DFT results

- Mn4SiP8 (No. 88): PBE volume 15.4 Å³ per atom
- ordered MgS0.8Se0.2 (No. 160): r2SCAN+D4 volume 23.1 Å³ per atom
- Pt-Ni-Cu compound PtNiCu2 (No. 12), at a pressure of 4.5 GPa: EAM (force field) volume 11.4 Å³ per atom
- potassium cadmium phosphide K4CdP2 (No. 166), uniaxial [11-20] strain of +1.6%: PBEsol volume 35.4 Å³ per atom
- AsF5 (I4/m), -0.8% biaxial strain in the (001) plane: PBE+D3 (remark: doubtful: it relaxed to a cell whose proportions differ from the given one's by over 8%) volume 12.2 Å³ per atom [observed: unstrained AsF5 (P63/mmc): volume 15.42 Å³/atom (diffraction)]
- Gd-Pd compound GdPd (No. 63), uniaxial [010] strain of -1%: PBEsol volume 22.0 Å³ per atom [observed: unstrained GdPd (Cmcm): volume 22.41 Å³/atom (diffraction)]
- Mn3RhN (Pm-3m): PBE volume 10.7 Å³ per atom
- titanium tantalum vanadium carbide Ti2TaVC4 (No. 12): GFN1-xTB (tight binding) volume 8.7 Å³ per atom
- hcp aluminium, +1% (0001) biaxial strain: r²SCAN volume 16.1 Å³ per atom [observed: unstrained Al (Fm-3m): volume 16.41 Å³/atom (diffraction)]
- ordered CdS0.5Te0.5 (No. 156): r²SCAN volume 30.2 Å³ per atom
- TaMo3S8 (Imm2): rev-vdW-DF2 volume 18.1 Å³ per atom
- wurtzite zinc telluride (No. 186): PW91 volume 29.2 Å³ per atom [observed: volume 27.59 Å³/atom (diffraction)]
- half-Heusler titanium nickel stannide (No. 216): MACE-MPA-0+D3(BJ) (machine-learned potential) volume 16.9 Å³ per atom [observed: volume 17.47 Å³/atom (diffraction)]
- ordered Hf1.5Zr0.5N (No. 38): PBE volume 15.7 Å³ per atom
- RuMn3O8 (Pm), +1.6% uniaxial strain along [100]: PBE (remark: not the ground state; doubtful) volume 10.8 Å³ per atom
- yttrium manganese iron oxide Y2MnFeO6 (No. 187), at a pressure of 8 GPa: PBEsol (remark: not the ground state) volume 11.7 Å³ per atom
- Si5C3Ge2 (No. 119), uniaxial [001] strain of +2.4%: PBEsol volume 13.8 Å³ per atom
- ordered In0.5Ga1.5O3 (No. 8), +1.5% (001) biaxial strain: PBE volume 12.2 Å³ per atom
- cadmium zinc selenide CdZn2Se3 (No. 156), uniaxial [11-20] strain of +1%: PET-MAD-S 1.6 (machine-learned potential) volume 24.8 Å³ per atom
- bismuth iron aluminum oxide Bi2FeAlO6 (No. 146), uniaxial [1-100] strain of +2.4%: SevenNet-0 (machine-learned potential) (remark: not the ground state) volume 12.1 Å³ per atom
- SrGeMoO6 (No. 149): PET-MAD-S 1.6 (machine-learned potential) volume 13.3 Å³ per atom
- ZrMoP2 (Imm2), +1% uniaxial strain along [001]: optB88-vdW volume 16.8 Å³ per atom
- Ni4TiSiO8 (No. 216), uniaxial [001] strain of -0.8%: rigid-ion Morse (force field) volume 10.0 Å³ per atom
- strontium (Sr) (No. 229): LDA volume 47.8 Å³ per atom [observed: Sr (Fm-3m): volume 56.32 Å³/atom (diffraction)]